First-principles data

compound	symmetry	case	functional	remark	result	experiment
TaMo2S6	-	neutral molybdenum-site vacancy (V_Mo) (site 1 of 2) in a sheet, supercell of 27 atoms	MS-PBEl	-	density of states within about 0.4 eV of the Fermi level 0.460 states/eV per atom	-
Ca2MnNi4As3	P-4m2	neutral Ni vacancy (site 2 of 3), 30-atom cell	SOGGA11	not the ground state	density of states within about 0.4 eV of the Fermi level 0.682 states/eV per atom; spin polarisation near the Fermi level 4.55 %; net spin moment of the cell 11.07 μB; largest spin moment on one atom 3.399 μB	-
monoclinic ordered GaP0.125As0.5Sb0.375	Cm	neutral phosphorus on the antimony site (P_Sb) (site 1 of 3), 32-atom host supercell, chemical potentials taken from the elemental phases	DFT-PBEsol	-	defect formation energy -0.48 eV	-
Ti2ZrMoC4	R3m	(11-20) surface, 4.7 Å film	DFT-PBEsol	-	surface energy 3.48 J/m²	-
tetragonal Ba4As	I4/m	substitutional europium impurity at the barium site (Eu_Ba), on 1 of 20 sublattice sites	DFT-PBEsol	-	lattice constant c 4.115 Å; mean distance from the doped site to its 4 nearest neighbours 3.314 Å; change in volume per atom -1.666 %	-
tetragonal Cs2CdGeS4	I-4	-	DFT-r2SCAN	-	volume 30.8 Å³ per atom	-
orthorhombic Ba4AsBr5	Immm	(100) slab, 4.9 Å thick	HSE03	-	ionization potential 3.98 eV	-
triclinic ZrS2Br2	P-1	ultrathin sheet, 4L	DFT (LDA)	-	electron affinity 4.91 eV	-
tetragonal LaMnIn5	P4/mmm	substitutional mercury impurity at the indium site (Hg_In) (12-fold site), on 1 of 20 sublattice sites	DFT-PBEsol	-	density of states within about 0.4 eV of the Fermi level 0.607 states/eV per atom; spin polarisation near the Fermi level -31.09 %; net spin moment of the cell 10.85 μB; largest spin moment on one atom 3.082 μB	-
orthorhombic Ba2Ag4InSn3	C222	substitutional germanium impurity at the tin site (Ge_Sn) (5-fold site), on 1 of 9 sublattice sites	DFT-HSE06	-	density of states within about 0.4 eV of the Fermi level 0.440 states/eV per atom	-
NaSe	P63/mmc	As substituting for Se, 1 in 16	SevenNet-0 (machine-learned potential)	-	substitution energy 1.10 eV	-
orthorhombic VSe5	Cmcm	-	rVV10	-	energy of formation -0.27 eV per atom	-
orthorhombic indium antimony telluride	Immm	(100) slab, 4.3 Å thick	DFT-HSE06	-	calculated band gap 0.00 eV	-
monoclinic ZrVS4	Pc	-	OFR2	doubtful: it includes the strain energy of another functional's geometry	energy of formation -1.23 eV per atom	-
elpasolite dicesium sodium yttrium hexachloride	-	-	DFT-HSE06	-	calculated widest gap near the Fermi level 6.571 eV; calculated gap between filled and empty levels 6.571 eV	-
orthorhombic CaMgTi2O6	Pmn2_1	-	rigid-ion Morse (force field)	-	shear modulus (Hill average) 101.6 GPa; Young's modulus (Hill average) 257.0 GPa; highest zone-centre vibration of the computed cell 851.4 cm⁻¹; Poisson's ratio (Hill average) 0.264; longitudinal speed of sound in a polycrystal 8.943 km/s; transverse speed of sound in a polycrystal 5.061 km/s	-
orthorhombic Sc2ZnAl3	Pmm2	neutral scandium-site vacancy (V_Sc) (next to 10 Al, 2 Sc and 2 Zn), 36-atom host supercell, chemical potentials taken from the elemental phases	DFT (LDA)	doubtful: it includes the strain energy of another functional's geometry	defect formation energy 3.07 eV	-
monoclinic Pd3Ni2	C2/c	neutral palladium-site vacancy (V_Pd) (next to 6 Ni and 6 Pd), supercell of 30 atoms	DFT-PBEsol	-	mean outward shift of the defect site's first shell of neighbours -0.055 Å; largest shift of a host atom 0.138 Å	-
tetragonal La2AsSe	I4_1/amd	substitutional antimony impurity at the arsenic site (Sb_As), on 1 of 8 sublattice sites	DFT-PBEsol	-	density of states within about 0.4 eV of the Fermi level 0.431 states/eV per atom	-
rhombohedral BaPd2Bi3	R-3m	neutral interstitial hydrogen (H_i), supercell of 24 atoms	DFT-HSE06	-	density of states within about 0.4 eV of the Fermi level 0.310 states/eV per atom	-
monoclinic ordered HfS0.5Te1.5	Pm	substitutional antimony impurity at the tellurium site (Sb_Te) (site 2 of 3), on 1 of 12 sublattice sites	DFT (LDA)	-	density of states within about 0.4 eV of the Fermi level 0.299 states/eV per atom	-
hexagonal pentatitanium trisilicide	P6_3/mcm	substitutional tungsten impurity at the titanium site (W_Ti) (8-fold site), on 1 of 20 sublattice sites	DFT-PBEsol	-	substitution energy 0.56 eV	-
tetragonal TiNi9Sb2	P4/mmm	-	N12	-	density of states within about 0.4 eV of the Fermi level 0.631 states/eV per atom	-
Ta5Si3	Fmmm	-	rVV10	-	density of states within about 0.4 eV of the Fermi level 0.372 states/eV per atom	-
monoclinic MoIr4Cu3Al4	C2	neutral iridium-site vacancy (V_Ir) (next to 5 Al, 4 Cu, 2 Ir and 1 Mo), 36-atom host supercell, chemical potentials taken from the elemental phases	SOGGA	doubtful: it includes the strain energy of another functional's geometry	defect formation energy 2.63 eV	-
tetragonal AgCu2Al4	I4mm	-	v2-sregTM	-	density of states within about 0.2 eV of the Fermi level 0.333 states/eV per atom	-
orthorhombic TiBr2Cl	Ama2	-	r²SCAN+D3(BJ)	-	density of states within about 0.4 eV of the Fermi level 0.641 states/eV per atom; largest spin moment on one atom 0.133 μB	-
monoclinic Au3InBi2	C2/m	substitutional zinc impurity at the indium site (Zn_In), on 1 of 6 sublattice sites	PET-MAD-S 1.6 (machine-learned potential)	-	substitution energy 0.40 eV	-
monoclinic scandium oxide fluoride	P2_1/c	-	DFT-PBEsol	-	calculated smallest direct gap 4.674 eV	-
Ba2Ag2S2Se	C2/m	-	PET-OMat-S+D3(BJ) (machine-learned potential)	-	bulk modulus 44 GPa	-
indium mononitride	-	-	DFT-r2SCAN	doubtful: the gap is so narrow that the bands may be crossed or inverted	calculated band gap 0.08 eV	band gap = 0.71 eV (10 K)
rhombohedral CaCu2Al	R3m	(11-20) slab, 10.4 Å thick	rev-vdW-DF2	doubtful: it includes the strain energy of another functional's geometry	surface energy 1.17 J/m²	-